Computed values

Crystal, Space group, System, Theory, Remark, Result, measured
hexagonal tin carbide SnC, P-6m2, -, r²SCAN+rVV10, -, formation energy from the elements 1.59 eV atom⁻¹, -
trigonal H₂CdO₂, P-3m1, -, HSE06, -, calculated minimum direct band gap 3.746 eV, -
tetragonal TiWAl₆ intermetallic, P4/mmm, -, r2SCAN, without LO-TO splitting, highest-frequency Γ mode without LO–TO splitting 383 cm^-1, -
RbLaS2, R-3m, -, HSE06@PBE, -, calculated VBM–CBM gap 3.55 eV, "RbLaS2 (R-3m): band gap = 3.84 eV (doped, band edge in photoluminescence excitation)"
rhombohedral vanadium niobium tantalum carbide V₂Nb₃Ta₂C₇, R3m, -, PET-OMat-S (machine-learned potential), -, formation energy from the elements -0.52 eV atom⁻¹, -
tetragonal La₂ZnSiO₆, P4/mmm, -, r2SCAN, -, calculated minimum direct band gap 1.943 eV, -
palladium tantalum niobium sulfide PdTaNbS₆, -, "2D sheet, +1.5% uniaxial strain along a shortest lattice vector", PBE, -, vacuum work function 5.66 eV, -
tetragonal BaSrTiSnO₆, P4mm, -, PBEsol, -, average volume per atom 13.0 Å^3/atom, -
zinc-blende ZnS, F-43m, +0.5% uniaxial strain along [110], Stillinger-Weber (force field), -, strain-induced change in total energy 0.091 meV/atom; stress along the uniaxial loading direction (positive for tension) 0.294 GPa, -
CdI2-type HfSe₂, -, -, PET-OMAD-S+D3(BJ) (machine-learned potential), -, average volume per atom 22.5 Å^3/atom, -
tetragonal Hf₃GeO₈, P-4m2, on the lattice of Hf3ZrO8, GW (G0W0 from PBE), -, calculated minimum direct band gap 1.961 eV, -
V6CN5, P2/m, -, r2SCAN, -, average volume per atom 8.7 Å^3/atom, -
eta2-AlCu, -, -, PBEsol, doubtful: it includes the strain energy of another functional's geometry, energy relative to the P-1 phase -0.77 meV/atom, -
tetragonal ordered Ge₀.₁Si₀.₉, I-4, -, GLLB-SC, doubtful, me* 0.27 m0, -
HfSnS4, I41/a, -, PBE, doubtful: the gap is so narrow that the bands may be inverted, hole effective mass (harmonic mean over directions) 0.785 m0, -
Sr2ScTaO6, P4/mmm, -, PBEsol, -, volumetric mass density 6.256 g/cc; average nearest-neighbour interatomic distance 2.128 angstrom; lattice parameter along the a axis 4.027 angstrom; c lattice constant 8.135 angstrom; mean distance between the scandium site and the 6 closest atoms 2.050 angstrom, -